{"compound": "tetragonal Ba3Pd2O7", "space_group": "I4/mmm", "method": "DFT (r2SCAN)", "shear modulus μ [GPa]": 57.7, "Young's modulus E [GPa]": 149, "Poisson's ratio ν": 0.29, "mass per unit volume [g cm⁻³]": 6.96, "B [GPa]": 117, "universal anisotropy index A^U": 0.20}
{"compound": "tetragonal Zr6MnAu", "space_group": "I4/mmm", "method": "DFT (r2SCAN)", "shear modulus μ [GPa]": 34.1, "Young's modulus E [GPa]": 91.8, "Poisson's ratio ν": 0.35, "mass per unit volume [g cm⁻³]": 7.81, "B [GPa]": 99.2, "universal anisotropy index A^U": 2.7}
{"compound": "rhombohedral Ca3Ni6PtB2", "space_group": "R-3m", "method": "DFT (r2SCAN)", "shear modulus μ [GPa]": 61.8, "Young's modulus E [GPa]": 159, "Poisson's ratio ν": 0.29, "mass per unit volume [g cm⁻³]": 7.01, "B [GPa]": 123, "universal anisotropy index A^U": 0.20}
{"compound": "monoclinic HfMoO4", "space_group": "C2/m", "method": "r2SCAN+U", "shear modulus μ [GPa]": 101, "Young's modulus E [GPa]": 264, "Poisson's ratio ν": 0.31, "mass per unit volume [g cm⁻³]": 7.72, "B [GPa]": 226, "universal anisotropy index A^U": 2.0}
{"compound": "triclinic Cu5Au4Al", "space_group": "P-1", "method": "DFT (r2SCAN)", "shear modulus μ [GPa]": 35.6, "Young's modulus E [GPa]": 99.1, "Poisson's ratio ν": 0.39, "mass per unit volume [g cm⁻³]": 13.2, "B [GPa]": 154, "universal anisotropy index A^U": 1.9}
{"compound": "orthorhombic HfBe", "space_group": "Cmcm", "method": "DFT (r2SCAN)", "shear modulus μ [GPa]": 76.2, "Young's modulus E [GPa]": 189, "Poisson's ratio ν": 0.24, "mass per unit volume [g cm⁻³]": 10, "B [GPa]": 122, "universal anisotropy index A^U": 0.55}
{"compound": "orthorhombic CuAl", "space_group": "Pmma", "measured": "CuAl (C2/m): Young's modulus 155 GPa; CuAl (body-centered orthorhombic): density 5.13 g/cm³", "method": "DFT (r2SCAN)", "shear modulus μ [GPa]": 69.0, "Young's modulus E [GPa]": 177, "Poisson's ratio ν": 0.28, "mass per unit volume [g cm⁻³]": 5.79, "B [GPa]": 133, "universal anisotropy index A^U": 0.22}
{"compound": "rhombohedral CuZnP", "space_group": "R3m", "method": "DFT (r2SCAN)", "shear modulus μ [GPa]": 28.8, "Young's modulus E [GPa]": 78.1, "Poisson's ratio ν": 0.36, "mass per unit volume [g cm⁻³]": 5.51, "B [GPa]": 86.3, "universal anisotropy index A^U": 3.5}
{"compound": "monoclinic CuAgAu", "space_group": "C2/m", "method": "DFT (r2SCAN)", "shear modulus μ [GPa]": 33.4, "Young's modulus E [GPa]": 92.6, "Poisson's ratio ν": 0.39, "mass per unit volume [g cm⁻³]": 13.2, "B [GPa]": 133, "universal anisotropy index A^U": 1.2}
{"compound": "trigonal AgZnCrF6", "space_group": "P-31c", "method": "r2SCAN+U", "shear modulus μ [GPa]": 16.9, "Young's modulus E [GPa]": 46.3, "Poisson's ratio ν": 0.36, "mass per unit volume [g cm⁻³]": 4.57, "B [GPa]": 49.3, "universal anisotropy index A^U": 1.2}
{"compound": "tetragonal silver gallium oxide (AgGaO2)", "space_group": "I-42d", "measured": "AgGaO2 (delafossite, R-3m): bulk modulus 172 GPa (powder, high-pressure X-ray diffraction)", "method": "DFT (r2SCAN)", "shear modulus μ [GPa]": 14.8, "Young's modulus E [GPa]": 42.6, "Poisson's ratio ν": 0.44, "mass per unit volume [g cm⁻³]": 6.43, "B [GPa]": 110, "universal anisotropy index A^U": 1.5}
{"compound": "hexagonal MgZrIn", "space_group": "P63/mmc", "method": "DFT (r2SCAN)", "shear modulus μ [GPa]": 60.5, "Young's modulus E [GPa]": 146, "Poisson's ratio ν": 0.21, "mass per unit volume [g cm⁻³]": 5.90, "B [GPa]": 82.5, "universal anisotropy index A^U": 0.07}
{"compound": "rhombohedral Y3Ir7Ga2", "space_group": "R-3m", "method": "DFT (r2SCAN)", "shear modulus μ [GPa]": 90.4, "Young's modulus E [GPa]": 237, "Poisson's ratio ν": 0.31, "mass per unit volume [g cm⁻³]": 13.9, "B [GPa]": 207, "universal anisotropy index A^U": 0.30}
{"compound": "monoclinic K4W2O6S2·3H2O", "space_group": "C2/c", "method": "DFT (r2SCAN)", "shear modulus μ [GPa]": 8.9, "Young's modulus E [GPa]": 23.7, "Poisson's ratio ν": 0.33, "mass per unit volume [g cm⁻³]": 3.24, "B [GPa]": 23.1, "universal anisotropy index A^U": 0.47}
{"compound": "Y5AlS4", "space_group": "I4/m", "method": "DFT (r2SCAN)", "shear modulus μ [GPa]": 52.6, "Young's modulus E [GPa]": 130, "Poisson's ratio ν": 0.23, "mass per unit volume [g cm⁻³]": 4.44, "B [GPa]": 81.7, "universal anisotropy index A^U": 0.90}
{"compound": "α-cristobalite silica", "measured": "shear modulus 39.1 GPa (low cristobalite), Young's modulus 65 GPa (low cristobalite, 296 K), Poisson's ratio -0.16 (α-cristobalite, average over directions), density 2.26 g/cm³ (cristobalite, X-ray density, phase in fly ash sintered at 1200 C, X-ray diffraction), bulk modulus 11.5 GPa (single crystal, X-ray diffraction under pressure)", "method": "DFT (r2SCAN)", "shear modulus μ [GPa]": 42.7, "Young's modulus E [GPa]": 65.4, "Poisson's ratio ν": -0.23, "mass per unit volume [g cm⁻³]": 2.32, "B [GPa]": 14.5, "universal anisotropy index A^U": 1.3}
{"compound": "tetragonal Ta2RuPtSn2", "space_group": "I-42d", "method": "DFT (r2SCAN)", "shear modulus μ [GPa]": 75.8, "Young's modulus E [GPa]": 200, "Poisson's ratio ν": 0.32, "mass per unit volume [g cm⁻³]": 12.5, "B [GPa]": 183, "universal anisotropy index A^U": 0.03}
{"compound": "orthorhombic manganese distannide (MnSn2)", "space_group": "Fddd", "method": "DFT (r2SCAN)", "shear modulus μ [GPa]": 40.1, "Young's modulus E [GPa]": 96.4, "Poisson's ratio ν": 0.20, "mass per unit volume [g cm⁻³]": 7.75, "B [GPa]": 54.2, "universal anisotropy index A^U": 0.12}
{"compound": "monoclinic La2RhSi2", "space_group": "C2/m", "method": "DFT (r2SCAN)", "shear modulus μ [GPa]": 27.9, "Young's modulus E [GPa]": 74.8, "Poisson's ratio ν": 0.34, "mass per unit volume [g cm⁻³]": 6.21, "B [GPa]": 76.7, "universal anisotropy index A^U": 0.57}
{"compound": "tetragonal Rh4Ga3Ge", "space_group": "P4/mmm", "method": "DFT (r2SCAN)", "shear modulus μ [GPa]": 55.7, "Young's modulus E [GPa]": 153, "Poisson's ratio ν": 0.37, "mass per unit volume [g cm⁻³]": 10.5, "B [GPa]": 203, "universal anisotropy index A^U": 0.97}
{"compound": "orthorhombic Zn2PdO4", "space_group": "Imma", "method": "DFT (r2SCAN)", "shear modulus μ [GPa]": 57.5, "Young's modulus E [GPa]": 155, "Poisson's ratio ν": 0.35, "mass per unit volume [g cm⁻³]": 6.50, "B [GPa]": 167, "universal anisotropy index A^U": 0.51}
{"compound": "Y2Se3", "space_group": "C2/c", "measured": "Y2Se3 (Fddd): density 5.13 g/cm³", "method": "r2SCAN+rVV10", "shear modulus μ [GPa]": 30.3, "Young's modulus E [GPa]": 75.6, "Poisson's ratio ν": 0.25, "mass per unit volume [g cm⁻³]": 4.84, "B [GPa]": 48.6, "universal anisotropy index A^U": 0.87}
{"compound": "tetragonal ScFeCoB2", "space_group": "I-4m2", "method": "DFT (r2SCAN)", "shear modulus μ [GPa]": 115, "Young's modulus E [GPa]": 292, "Poisson's ratio ν": 0.27, "mass per unit volume [g cm⁻³]": 5.86, "B [GPa]": 211, "universal anisotropy index A^U": 1.5}
{"compound": "tetragonal YFeBN", "space_group": "P4/nmm", "method": "DFT (r2SCAN)", "shear modulus μ [GPa]": 101, "Young's modulus E [GPa]": 252, "Poisson's ratio ν": 0.25, "mass per unit volume [g cm⁻³]": 6.09, "B [GPa]": 169, "universal anisotropy index A^U": 1.3}
{"compound": "monoclinic IrZnB", "space_group": "P21/m", "method": "DFT (r2SCAN)", "shear modulus μ [GPa]": 99.3, "Young's modulus E [GPa]": 258, "Poisson's ratio ν": 0.30, "mass per unit volume [g cm⁻³]": 12.5, "B [GPa]": 208, "universal anisotropy index A^U": 0.31}
{"compound": "tetragonal BaMgBiSb", "space_group": "I4/mmm", "method": "r2SCAN+rVV10", "shear modulus μ [GPa]": 27.2, "Young's modulus E [GPa]": 65.5, "Poisson's ratio ν": 0.20, "mass per unit volume [g cm⁻³]": 6.18, "B [GPa]": 36.0, "universal anisotropy index A^U": 0.27}
{"compound": "CaY2S3", "space_group": "P-3m1", "method": "DFT (r2SCAN)", "shear modulus μ [GPa]": 48.7, "Young's modulus E [GPa]": 122, "Poisson's ratio ν": 0.26, "mass per unit volume [g cm⁻³]": 4.01, "B [GPa]": 83.3, "universal anisotropy index A^U": 1.2}
{"compound": "ZrPdCu4", "space_group": "F-43m", "method": "DFT (r2SCAN)", "shear modulus μ [GPa]": 69.0, "Young's modulus E [GPa]": 182, "Poisson's ratio ν": 0.32, "mass per unit volume [g cm⁻³]": 9.29, "B [GPa]": 169, "universal anisotropy index A^U": 0.02}
{"compound": "orthorhombic Sc3Sb2Te", "space_group": "Immm", "method": "r2SCAN+rVV10", "shear modulus μ [GPa]": 44.0, "Young's modulus E [GPa]": 109, "Poisson's ratio ν": 0.24, "mass per unit volume [g cm⁻³]": 5.57, "B [GPa]": 71.4, "universal anisotropy index A^U": 0.92}
{"compound": "orthorhombic ZrNbFe", "space_group": "Amm2", "method": "DFT (r2SCAN)", "shear modulus μ [GPa]": 43.7, "Young's modulus E [GPa]": 118, "Poisson's ratio ν": 0.35, "mass per unit volume [g cm⁻³]": 7.57, "B [GPa]": 131, "universal anisotropy index A^U": 0.19}
{"compound": "cubic lead zirconate", "measured": "density 7.9826 g/cm³ (cubic perovskite, 520 K, X-ray density from lattice constant); PbZrO3 (Pbam): bulk modulus 102 GPa", "method": "DFT (r2SCAN)", "shear modulus μ [GPa]": 85.3, "Young's modulus E [GPa]": 219, "Poisson's ratio ν": 0.29, "mass per unit volume [g cm⁻³]": 7.99, "B [GPa]": 171, "universal anisotropy index A^U": 0.31}
{"compound": "tetragonal SmCoIn5", "space_group": "P4/mmm", "method": "DFT (r2SCAN)", "shear modulus μ [GPa]": 42.2, "Young's modulus E [GPa]": 107, "Poisson's ratio ν": 0.26, "mass per unit volume [g cm⁻³]": 8.32, "B [GPa]": 75.7, "universal anisotropy index A^U": 0.08}